Computed values

Formula & Symmetry & Case & Functional & Result & measured \\
\hline
Hf2SSe3 & - & neutral Hf vacancy (site 3 of 3) in a sheet, 36-atom cell & HSE06 & computed widest gap near the Fermi level 0.763 eV; net spin moment of the cell 4 μB; largest spin moment on one atom 0.482 μB & - \\
GaAl3As4 & I-42m & - & r²SCAN & computed widest gap near the Fermi level 1.808 eV; computed gap between filled and empty levels 1.808 eV & Ga0.25Al0.75As (alloy, F-43m): band gap = 2.0 eV (300 K, indirect, Schottky barrier photoresponse) \\
RbScTl$_{2}$Cl$_{6}$ & R3, #146 & Zn$_{\mathrm{Tl}}$ defect (site 1 of 2), Zn doping level: 12.5% & DD-r²SCANH & computed widest gap near the Fermi level 4.016 eV; net spin moment of the cell 1 μB; largest spin moment on one atom 0.326 μB & - \\
Ag$_{2}$ZnSiTe$_{4}$ & I$\bar{4}$, #82 & Sb$_{\mathrm{Te}}$ defect, substituted fraction x = 1/20 & r²SCAN+D3(BJ)-ATM & computed widest gap near the Fermi level 0.942 eV; computed gap between filled and empty levels 0.000 eV & - \\
gasparite-(La) (lanthanum arsenate) & - & - & DD-r²SCANH & computed widest gap near the Fermi level 7.870 eV; computed gap between filled and empty levels 7.870 eV & - \\
rhombohedral barium cyanamide & - & Ca$_{\mathrm{Ba}}$ defect, substituted fraction x = 1/12 & AM05 & computed widest gap near the Fermi level 2.547 eV; computed gap between filled and empty levels 2.547 eV & - \\
Mg$_{7}$AuC$_{12}$ & P1, #1 & pair in the close arrangement & r²SCAN & computed widest gap near the Fermi level 0.561 eV; computed gap between filled and empty levels 0.561 eV & - \\
NiCdF6 & R-3 & Zn substituting for Cd, 1 in 4 & HSE06 & computed widest gap near the Fermi level 3.303 eV; computed gap between filled and empty levels 3.303 eV & - \\
Ga$_{7}$P$_{2}$As$_{2}$Sb$_{3}$ & Cm, #8 & neutral Sb$_{\mathrm{P}}$ defect (site 2 of 2), supercell size: 28 atoms & HSE06 & computed widest gap near the Fermi level 0.722 eV; computed gap between filled and empty levels 0.722 eV & - \\
Pb$_{2}$TiSnO$_{6}$ & R3, #146 & neutral V$_{\mathrm{Pb}}$ defect (site 2 of 2), supercell size: 30 atoms & revPBE0 & computed widest gap near the Fermi level 3.711 eV; computed gap between filled and empty levels 3.711 eV & - \\
RbGaCr$_{2}$O$_{8}$ & C2/m, #12 & Nb$_{\mathrm{Cr}}$ defect, substituted fraction x = 1/6 & HSE06 & computed widest gap near the Fermi level 2.023 eV; computed gap between filled and empty levels 1.957 eV; net spin moment of the cell 1 μB; largest spin moment on one atom 0.811 μB & - \\
scheelite-type calcium molybdate & I4$_{1}$/a, #88 & Sr$_{\mathrm{Ca}}$ defect, Sr doping level: 25% & TASK & computed widest gap near the Fermi level 4.530 eV; computed gap between filled and empty levels 4.530 eV & undoped CaMoO4 (I41/a): band gap = 3.87 eV (powder, optical band gap) \\
ZnAl2Se4 & I41/amd & - & r²SCAN+D3(BJ) & computed widest gap near the Fermi level 2.119 eV; computed gap between filled and empty levels 2.119 eV & ZnAl2Se4 (I-4): band gap = 3.5 eV (single crystal, 298 K) \\
beta-vanadium pentoxide & - & Ag$_{\mathrm{V}}$ defect (4-fold site), substituted fraction x = 1/8 & HISS & computed widest gap near the Fermi level 2.758 eV; computed gap between filled and empty levels 2.758 eV & undoped V2O5 (Pmmn): optical gap = 2.31 eV (powder, diffuse reflectance) \\
tetragonal scheelite BiVO4 & I41/a & Re substituting for V, 1 in 4 & vdW-DF & computed widest gap near the Fermi level 1.800 eV; computed gap between filled and empty levels 0.000 eV & - \\
calcium squarate & I4$_{1}$/amd, #141 & - & DSH & computed widest gap near the Fermi level 7.920 eV; computed gap between filled and empty levels 7.920 eV & - \\